Task: estimate the PBE result for Al8Te4Se3S (space group P3m1) (on the lattice of Ga8Te4Se3S).
Answer: calculated minimum vertical band gap 0.949 eV

Task: estimate the HSE06 result for magnesium metastannate (space group No. 160) ((0001) in-plane biaxial strain of -2%).
Answer: calculated minimum vertical band gap 1.538 eV

Q: What does HSE06@PBE give for HfZr3O8 (space group Amm2) (+1.5% uniaxial strain along [100], other dimensions held)?
A: The calculated minimum vertical band gap is 6.170 eV.

Task: estimate the HSE06@PBE result for ordered GaSe₀.₅S₀.₅ (space group No. 186).
Answer: calculated minimum vertical band gap 1.991 eV

Q: What does PBE give for a sheet of GeBi2Te4 (+4% biaxial strain in its plane) (remark: doubtful: the gap is so narrow that the bands may be crossed or inverted)?
A: The calculated minimum vertical band gap is 0.382 eV.

Q: What does HSE06 give for Bi₃GaO₆ (space group No. 146)?
A: The calculated minimum vertical band gap is 3.470 eV.

Task: estimate the GW (G₀W₀@PBE) result for In3P2As (space group P3m1).
Answer: calculated minimum vertical band gap 0.671 eV

Task: estimate the LDA result for a 2D slab of platinum ditelluride.
Answer: calculated minimum vertical band gap 1.084 eV

Task: estimate the HSEsol result for ordered In₀.₇₅Ga₀.₂₅N (space group No. 6) ([010] axis strained uniaxially by +1%).
Answer: calculated minimum vertical band gap 1.015 eV

Q: What does HSE06 give for Sc₂TaNbO₈ (space group No. 3) ([100] axis strained uniaxially by -1.2%)?
A: The calculated minimum vertical band gap is 5.255 eV.

Q: What does PBEsol give for ordered RuGe₀.₂₅Si₀.₇₅ (space group No. 146) ((0001) in-plane biaxial strain of +1%)?
A: The calculated minimum vertical band gap is 0.283 eV.

Q: What does RPBE give for Ag2GaAlO4 (space group C2/m) (on the lattice of Na2GaAlO4)?
A: The calculated minimum vertical band gap is 1.130 eV.

Task: estimate the HSE03 result for ScBiO₃ (space group No. 161).
Answer: calculated minimum vertical band gap 4.149 eV

Task: estimate the LDA result for Si₃GeSn₂ (space group No. 44).
Answer: calculated minimum vertical band gap 0.211 eV

Q: What does r2SCAN give for TiGeO4 (space group P-4m2) (on the lattice of HfGeO4)?
A: The calculated minimum vertical band gap is 1.604 eV.

Task: estimate the HSE06@PBE result for ordered Ga₀.₂₅Al₀.₇₅N (space group No. 6) ((001) in-plane biaxial strain of +0.75%).
Answer: calculated minimum vertical band gap 4.824 eV
Measurements on Ga0.25Al0.75N (alloy, wurtzite, P63mc) find a band gap of 5.25 eV (film, 300 K, deep-UV photoluminescence).